[PBEsol] Pb2SbVO6 (Amm2), uniaxial strain ε = +1% along [010]: magnetic moment per atom = 0.14 μB/atom
[PBE] tetragonal HfO2, under uniaxial strain of +1% in the [001] direction, other dimensions fixed (remark: without LO-TO splitting): highest-frequency Γ mode without LO–TO splitting = 658 cm⁻¹; vs measured: unstrained HfO2 (P21/c): highest zone-centre phonon = 773 cm⁻¹ (Raman scattering)
[PBE] CsSnClI2 (Pmmm): a = 4.660 Å, unit-cell edge length b = 5.533 Å, lattice parameter c = 8.514 Å, density ρ = 4.091 g/cm³, average nearest-neighbour interatomic distance = 3.232 Å, shortest Cl–neighbor distance in the first coordination shell = 2.766 Å
[GFN1-xTB (tight binding)] 2H-SiC (P63mc): bulk modulus B0 = 203 GPa; vs measured: SiC (B3, F-43m): bulk modulus = 211 GPa (derived from elastic constants)
[r²SCAN+D3(BJ)] Mo3Nb2 (C2/m): density of states within about 0.2 eV of the Fermi energy = 0.524 states/eV per atom
[r2SCAN] ReMoV2S8, atomically thin sheet: density of states within about 0.2 eV of the Fermi energy = 0.362 states/eV per atom
[PBE] Ca2TiCrO6 (P4/mmm): cell volume per atom = 11.3 A^3/atom
[PBE0] CuAgCl2 (P-4m2): computed bandgap energy = 2.10 eV
[LDA] Ni3CoGe2Si2 (Pm), biaxially strained by -2.25% in the (001) plane: density of states within about 0.2 eV of the Fermi energy = 0.322 states/eV per atom
[SevenNet-l3i5 (machine-learned potential)] ordered LiCl0.5Br0.5 (P3m1): cell volume per atom = 23.5 A^3/atom
[LDA] fcc Cu: vt (polycrystal) = 2.514 km/s, Debye temperature derived from elastic moduli = 381.4 K; vs measured: transverse speed of sound = 2325 m/s (293 K), Debye temperature = 315 K (3-layer polytype, calorimetric, fitted where Cm = half of 3R)
[LAK] AgYOTe (P3m1) (remark: doubtful: it includes the strain energy of another functional's geometry): E_f = -1.47 eV per atom
[PBEsol] MoZrLiNaO6 (R3), cell parameters taken from NaLiTiMoO6 (remark: without LO-TO splitting): highest-frequency Γ mode without LO–TO splitting = 907 cm⁻¹
[PBEsol] NiCo3Si8 (Cmmm), biaxially strained by -0.8% in the (001) plane: density of states within about 0.4 eV of the Fermi energy = 0.254 states/eV per atom, E_strained − E_unstrained = 1.839 meV/atom, average of the two in-plane principal stresses (tension taken as positive) = -2.864 GPa
[PBEsol] MnFe2CoNi2 (P2/m): magnetic moment per atom = 1.97 μB/atom
[PBEsol] HfZrPb2O6 (I4mm): E_f = -2.61 eV per atom
[PBEsol] bcc In: cell volume per atom = 25.8 A^3/atom; vs measured: In (I4/mmm): volume = 25.49 Å³/atom (diffraction)
[PBE] CoFeGeSi (P2_1): cell volume per atom = 11.8 A^3/atom
[PBEsol] cubic perovskite NbKO3, biaxially strained by +2% in the (001) plane: computed minimum direct band gap = 2.082 eV
[PET-MAD-S 1.6+D3(BJ) (machine-learned potential)] Zn5SSe4 (R3m), +0.5% biaxial strain in the (0001) plane: cell volume per atom = 21.8 A^3/atom
[PET-OMat-S (machine-learned potential)] WSnCu2O6 (R-3): frequency of the lowest Γ-point optical mode (negative values denote imaginary frequencies) = 76.92 cm⁻¹
[WC] Mn4MgS6 (R-3): magnetic moment per atom = 0.15 μB/atom
[PBEsol] ordered Cd0.8Hg0.2Te (Imm2), uniaxial strain ε = +1.5% along [100] (remark: doubtful: the gap is so narrow that the bands may be inverted): harmonic mean of the directional hole effective masses = 0.096 m₀
[PBEsol] Cs2LiBiBr6 (Fm-3m), -0.5% uniaxial strain along [111] (remark: doubtful): average electron effective mass = 0.48 m₀